DFT (PBE) predicts that AlB2-type PuB2 (space group P6/mmm) has an atomic volume of 11.4 Å³ per atom. Measurements on PuB2 (P6/mmm) find a volume of 11.38 Å³/atom (diffraction).

r2SCAN+rVV10 predicts that BaHfN2 (space group P4/nmm) has an atomic volume of 17.7 Å³ per atom.

r2SCAN+rVV10 gives CuBeSeI (space group P-4m2) an atomic volume of 21.7 Å³ per atom.

r2SCAN meta-GGA predicts that Al4GeO2(AsO4)4 (space group P1) has an atomic volume of 13.7 Å³ per atom.

r2SCAN meta-GGA predicts that ScRh3V4O16 (space group C2/m) has an atomic volume of 12.2 Å³ per atom.

r2SCAN meta-GGA gives SrCaSn (space group Pnma) an atomic volume of 35.0 Å³ per atom. When it is measured, the volume is 35.12 Å³/atom (diffraction).

r2SCAN meta-GGA gives YPt (space group Pm-3m) an atomic volume of 21.1 Å³ per atom.

HSE06 hybrid DFT predicts that ScZrN2 (space group R-3m) has an atomic volume of 11.6 Å³ per atom.